Calculated properties

DFT-r2SCAN predicts that monoclinic Ba2Bi2O5 (P21/c, monoclinic) (+2.4% (001) biaxial strain, out-of-plane dimension fixed) has a mean nearest-neighbour distance of 2.238 Å, a d_min(Bi–first shell) of 2.085 Å and a maximum first-shell bond length around bismuth of 2.456 Å.
PET-MAD-S 1.6 (machine-learned potential) gives rhombohedral Sr2Hg4CdIn (R-3m, rhombohedral) (-0.8% uniaxial strain parallel to [1-100]) a cell volume per atom of 26 A^3/atom.
DFT-PBEsol predicts that trigonal magnesium antimonide ((10-10)-plane biaxial strain: -1%) has a lowest Γ-point phonon frequency excluding acoustic modes (imaginary reported as negative) of 75.67 1/cm.
MACE-MPA-0 (machine-learned potential) predicts that VCr3B3C (Amm2) has a cell volume per atom of 8 A^3/atom.
DFT-PBE predicts that tetragonal CsTlGe2Cl6 (P4/mmm, tetragonal) (remark: doubtful: the result may have an error that comes from the set-up or the analysis) has a conduction-band effective mass of 0.13 mₑ.
DFT-PBEsol predicts that lonsdaleite (C) (P63/mmc) (at 4 GPa) has a (V − V_0)/V_0 of -0.869 %.
HSEsol gives orthorhombic ScPb2NbO6 (Amm2, orthorhombic) ((001)-plane biaxial strain: -1.5%) a calculated band-gap energy of 3.8 eV. When unstrained ScPb2NbO6 (alloy, Pm-3m) is measured, the band gap is 3.2 eV (optical absorption edge).
DFT-PBEsol gives rock salt cerium monotelluride ((001)-plane biaxial strain: +1.5%) (remark: doubtful) an electronic DOS in a window of about ±0.2 eV centered on the Fermi energy of 3.981 states/eV per atom.
mBJ predicts that monoclinic ScInO3 (Cm, monoclinic) (remark: doubtful) has a reciprocal of the direction-averaged inverse hole effective mass of 2.381 mₑ.
r²SCAN+D3(BJ) predicts that Na6CdCl8 (Fm-3m) has a cell volume per atom of 23 A^3/atom.
DFT-PBEsol gives orthorhombic VMoCo2Si2 (Pmn21, orthorhombic) ((001)-plane biaxial strain: -0.75%) a cell volume per atom of 12 A^3/atom.
Tersoff (force field) gives SiGe (Pmma) (+1.2% biaxial strain in the (100) plane) a lowest Γ-point phonon frequency excluding acoustic modes (imaginary reported as negative) of 179.8 1/cm.
DFT-PBE predicts that tetragonal GaScAl2O6 (I-42m, tetragonal) has a conduction-band effective mass of 0.72 mₑ.
PW91 predicts that SrVO2Se (P4/mmm) has an electronic DOS in a window of about ±0.2 eV centered on the Fermi energy of 0.460 states/eV per atom.
rSCAN gives monoclinic GePb3C6 (Cm, monoclinic) an electronic DOS in a window of about ±0.2 eV centered on the Fermi energy of 0.265 states/eV per atom.
rev-vdW-DF2 predicts that Pt2SeTe3 (P-1) has an E_f of -0.3 eV per atom.
DFT-PBEsol predicts that monoclinic TaW5Mo2 (Pm, monoclinic) has a d_min(W–first shell) of 2.703 Å and a maximum first-shell bond length around tungsten of 2.777 Å.
PW91 gives a free-standing 2D crystal of cadmium selenide a calculated band-gap energy of 0.5 eV.
PBE+D3(BJ) predicts that monoclinic Hf2TaS5Se (Cm, monoclinic) ((001)-plane biaxial strain: +3%) has an electronic DOS in a window of about ±0.2 eV centered on the Fermi energy of 0.319 states/eV per atom, an E_strained − E_unstrained of 11.06 meV per atom and a mean biaxial stress (tension positive) of 2.676 GPa.
PET-OMat-S (machine-learned potential) predicts that HfW2Ti5C8 (C2/m) has a cell volume per atom of 11 A^3/atom.
PBE+D3(BJ) gives orthorhombic NbWMo2Se8 (Pmm2, orthorhombic) ((010)-plane biaxial strain: -1.5%) (remark: doubtful) an electronic DOS in a window of about ±0.4 eV centered on the Fermi energy of 0.298 states/eV per atom.
DFT-PBEsol predicts that orthorhombic Hf2ZrSiO8 (C222, orthorhombic) (with the lattice vectors of Hf2ZrTiO8) (remark: doubtful) has a reciprocal of the direction-averaged inverse hole effective mass of 3.805 mₑ.
DFT-PBEsol predicts that tetragonal Ru4RhCoAl6 (P4mm, tetragonal) ((001)-plane biaxial strain: +0.75%) has an electronic DOS in a window of about ±0.4 eV centered on the Fermi energy of 0.560 states/eV per atom, an E_strained − E_unstrained of 1.614 meV per atom and a mean biaxial stress (tension positive) of 2.779 GPa.
DFT-PBEsol gives In4P3Sb (R3m) a cell volume per atom of 28 A^3/atom.